{"formula": "Mg2Sn", "sg": "P-62m, No. 189", "case": "(10-10)-oriented surface, 19.4 Å film", "xc": "LDA", "surface energy [J/m²]": 0.64}
{"formula": "TiO2-II", "sg": "Pbcn", "case": "(100) surface, 9.0 Å film", "xc": "LDA", "calculated band gap [eV]": 2.40, "lab value": "TiO2 (Pbcn): band gap = 3.18 eV (powder, nanostructure, valence-loss EELS and UV-VIS diffuse reflectance)"}
{"formula": "In3P2Sb", "sg": "Imm2", "case": "(010) surface, 6.4 Å film", "xc": "r²SCAN", "mean distance to the nearest neighbour [Å]": 2.591, "distance between the film's outermost nuclei [Å]": 4.751, "shortest distance between two atoms [Å]": 2.541}
{"formula": "BiI3-type VBr3", "case": "2D form, 2 layers", "xc": "optB88-vdW", "cleavage energy [J/m²]": 0.37}
{"formula": "1T-HfS2", "sg": "P-3m1, No. 164", "case": "2D form, 4 layers", "xc": "PBE+D3(BJ)", "electron effective mass [electron masses]": 0.44}
{"formula": "GeSi5", "sg": "Imm2, No. 44", "xc": "LAK", "remark": "doubtful: it includes the strain energy of another functional's geometry", "formation energy [eV per atom]": 0.02}
{"formula": "Ge3N4", "sg": "P31c", "case": "neutral N interstitial, 28-atom cell, Ge-rich", "xc": "PBE", "formation energy [eV]": 4.15}
{"formula": "Ga3AlAs2PSb", "sg": "Pm", "xc": "PBEsol", "volume [Å³ per atom]": 23.4}
{"formula": "IrCu3Al5", "sg": "Imm2, No. 44", "xc": "PET-OMat-S (machine-learned potential)", "bulk modulus [GPa]": 110}
{"formula": "LaTi2TaO8", "sg": "I-4m2", "case": "(100) surface, 7.1 Å film", "xc": "PW91", "ionization energy [eV]": 6.89}
{"formula": "Co2Cu", "sg": "C2/m, No. 12", "xc": "RPBE", "remark": "doubtful: it includes the strain energy of another functional's geometry", "formation energy [eV per atom]": 0.14}
{"formula": "Zr3WRu2Si3", "sg": "Amm2, No. 38", "case": "(010)-oriented surface, 17.7 Å film", "xc": "PET-MAD-S 1.6 (machine-learned potential)", "surface energy [J/m²]": 2.56}
{"formula": "HfPtS4", "sg": "P2/m, No. 10", "case": "2D form, 1 layer", "xc": "HSE06", "remark": "doubtful: the cell's symmetry or starting geometry may have kept it from a lower structure", "calculated smallest direct gap [eV]": 2.071}
{"formula": "BaAl2Te4", "sg": "I422, No. 97", "case": "(100)-oriented surface, 4.2 Å film", "xc": "rev-vdW-DF2", "remark": "doubtful: it includes the strain energy of another functional's geometry", "surface energy [J/m²]": 0.30}
{"formula": "ScGaN2", "sg": "R-3m", "case": "neutral Ga-on-Sc antisite, under +1% of biaxial strain in the (0001) plane ({111} on the underlying cubic axes), 28-atom cell, from the pure elements", "xc": "SevenNet-l3i5 (machine-learned potential)", "formation energy [eV]": 3.83}
{"formula": "GeSi2O6", "sg": "C2", "xc": "PBE", "lattice constant a [Å]": 8.807, "lattice constant b [Å]": 5.004, "lattice constant c [Å]": 5.576}